Band gap: theory against experiment

SiB3 (Imma)
- calculated, r²SCAN+rVV10: 1.51 eV
- calculated, HSE06 hybrid DFT: 2.16 eV
- calculated, GW (G0W0 from r²SCAN): 2.24 eV
- calculated, DD-r²SCANH: 2.07 eV
- calculated, r2SCAN meta-GGA: 1.54 eV
- lab: 2.0 eV (diffuse reflectance)

gratonite (Pb9As4S15)
- calculated, HSE06 hybrid DFT: 2.21 eV
- calculated, r²SCAN+rVV10: 1.81 eV
- calculated, G0W0 with spin-orbit coupling: 2.04 eV
- lab: 1.6 eV (gratonite)

LiLaSiS4 (Ama2)
- calculated, r2SCAN meta-GGA: 2.90 eV
- calculated, HSE06 hybrid DFT: 3.55 eV
- calculated, GGA-PBE: 2.47 eV
- calculated, r²SCAN+rVV10: 2.88 eV
- calculated, HSEsol: 3.50 eV
- lab: 3.71 eV

cubic Laves phase UMn2
- calculated, r2SCAN meta-GGA: 0.00 eV
- calculated, DFT-LDA: 0.00 eV
- lab: 0 eV (MgCu2 type, metallic, no gap)

La3Pt4 (R-3)
- calculated, r²SCAN+D4: 0.00 eV
- calculated, r2SCAN meta-GGA: 0.00 eV
- lab: 0 eV (a metal, no gap)

Hg3AsSe4I (P63mc)
- calculated, revPBE: 1.27 eV
- calculated, HSE06 hybrid DFT: 2.04 eV
- calculated, r²SCAN+D4: 1.45 eV
- calculated, HSE06+D3: 1.95 eV
- calculated, GGA-PBEsol: 1.15 eV
- lab: 2.13 eV (optical gap, taken as an indirect gap, at an unstated temperature, from a Tauc plot of absorption, on a single crystal)

GdAl3(BO3)4 (R32)
- calculated, HSE06 hybrid DFT: 7.22 eV
- calculated, GGA-PBE: 2.86 eV
- calculated, r2SCAN meta-GGA: 4.47 eV
- lab: 7.08 eV (optical gap, UV transmission cut-off edge)

Cs2CdGe3S8 (P212121)
- calculated, GGA-PBEsol: 2.29 eV
- calculated, rev-vdW-DF2: 2.11 eV
- calculated, LAK, on the r²SCAN+rVV10 structure: 2.94 eV
- calculated, PBE0: 4.31 eV
- calculated, GGA-PBE: 2.33 eV
- lab: 3.38 eV (orthorhombic)